Simulation summary

Calculations on the (111) surface of Ni2B (space group No. 225) with r2SCAN yield a r2SCAN-calculated hydrogen adsorption energy ΔE_H of 0.00 eV, a CH3 adsorption energy (r2SCAN) of 1.01 eV and a difference in adsorption energy (H minus CH3) at the r2SCAN level of -1.01 eV.
Calculations on MnTe2 (space group No. 164) with r²SCAN+rVV10 yield a volume per atom of 26.5 Å^3/atom. Experiment gives MnTe2 (Pa-3) a volume of 27.89 Å³/atom (diffraction).
Calculations on the (001) surface of BaAl2HfO6 (space group No. 2) (slab: large) with the study of adsorption in HSE06+D4 (starting from r²SCAN's structures) yield a F adsorption energy (HSE06+D4) of 2.35 eV.
Calculations on Cs2AgI3 (space group No. 62) with HSE06 yield a calculated minimum direct energy gap of 3.83 eV and a calculated Eg (with SOC) of 3.56 eV.
Calculations on the (20-1) surface of X2-Y2SiO5 (space group No. 15) with r2SCAN yield a VBM depth below vacuum of 6.56 eV.
Calculations on MgZnGaS3Cl (space group P21/m) with HSE06 yield a calculated minimum direct energy gap of 3.59 eV, a crystallographic density Dx of 3.09 g/cm^3 and an E_hull (compound itself excluded from the hull) of 39 meV atom⁻¹.
With r²SCAN+rVV10, we obtain for 2H-TaTe2 (space group P63/mmc) a crystallographic density Dx of 8.75 g/cm^3 and an E_hull (compound itself excluded from the hull) of 24 meV atom⁻¹. In the lab, TaTe2 (monoclinic, C2/m) shows a density of 9.4 g/cm³ (298 K).
Calculations on the (100) surface of Mn2NiPd5 (space group No. 65) with r2SCAN yield an E_surf of 1.71 J/m2.
Calculations on Sr3La(BO3)3 (space group No. 148) with HSE06 yield a volume per atom of 14.0 Å^3/atom.
Calculations on Sr2BiTaO6 (space group P21/c) with HSE06 yield a volume per atom of 14.6 Å^3/atom.
With r2SCAN, we obtain for CsAuO2 (space group Cmcm) a formation energy from the elements of -0.90 eV/atom.
Calculations on NiCu2In6 (space group No. 164) with r2SCAN yield a formation energy from the elements of -0.12 eV/atom.
With RPBE, we obtain for the (191) surface of Hf2Ru5Ga2 (space group No. 63) an adsorption energy of atomic oxygen at the GGA-RPBE level of -0.95 eV.
With r2SCAN, we obtain for ScCu4Cd (space group No. 216) a crystallographic density Dx of 8.00 g/cm^3, an E_hull (compound itself excluded from the hull) of -61 meV atom⁻¹, a cohesive energy (E_coh) of 3.68 eV/atom and a total DOS at the Fermi energy of 0.48 per eV per atom.
With r2SCAN, we obtain for the (10-17) surface of CrTiN2 (space group R-3m) a work function of 3.54 eV.
With r2SCAN, we obtain for ZrTiCo4 (space group No. 216) a maximum local magnetic moment of 1.48 Bohr magnetons, a magnetization of 0.60 T and a magnitude of the spin polarization at the Fermi level of 8 %.
With r²SCAN, for its lowest face, we obtain for KCoO2 (space group No. 129) a surface energy of 0.22 J/m2 and a surface ionization energy of 2.92 eV.
With LDA, we obtain for PdPtIn2 (space group Fm-3m) (compare: mixture) a LDA equilibrium volume of 16.79 Å^3/atom and an E_form calculated within the LDA of -0.489 eV/atom.
With r2SCAN, we obtain for the (110) surface of NiCuZn2 (space group No. 225) (slab: large) a r2SCAN-calculated hydrogen adsorption energy ΔE_H of -0.39 eV, a CH3 adsorption energy (r2SCAN) of 0.86 eV and a difference in adsorption energy (H minus CH3) at the r2SCAN level of -1.25 eV.
Calculations on Mg3CoO4 (space group No. 221) with r²SCAN+U+rVV10 yield a volume per atom of 9.3 Å^3/atom.
Calculations on the (100) surface of SrLaScHfO6 (space group No. 7) with r2SCAN yield an E_surf of 1.35 J/m2.
Calculations on the (0001) surface of Y5ZrN6 (space group No. 194) with r2SCAN yield a work function of 3.73 eV.
Calculations on the (0001) surface of Cr4Ge2O9Cl2 (space group No. 150) with r²SCAN+U+rVV10 yield a VBM depth below vacuum of 7.10 eV.
With HSE06, we obtain for monoclinic double perovskite Sr2ScNbO6 a calculated minimum direct energy gap of 4.61 eV.